With r2SCAN+rVV10, we obtain for W2Se3Te (R3m) a theoretical energy band gap of 0.9 eV. With DFT-r2SCAN, we obtain for Ba$_6$Cu$_5$O$_{15}$ (R32) a theoretical energy band gap of 0.0 eV. Calculations on C$_{12}$H$_{16}$CdN$_2$Se$_8$ (C2/m) with rVV10 yield a theoretical energy band gap of 0.6 eV. Calculations on elemental tantalum (Fm$\bar{3}$m) with rMS-RPBEl yield a theoretical energy band gap of 0.0 eV. In experiments on Ta (Im-3m), the band gap is 0 eV (a metal, no gap). With OFR2, we obtain for Sb2AsTe2 (C2/m) a theoretical energy band gap of 0.0 eV. Calculations on a sheet of SnGeSe4 with DFT-r2SCAN yield a theoretical energy band gap of 0.5 eV. With DFT-HSE06, we obtain for Ce$_2$Pt$_4$ZnSn$_3$ (P$\bar{4}$m2) a theoretical energy band gap of 0.0 eV. Calculations on iodine(V) fluoride (Cmc2$_1$) with HSE06+D3 yield a theoretical energy band gap of 6.6 eV.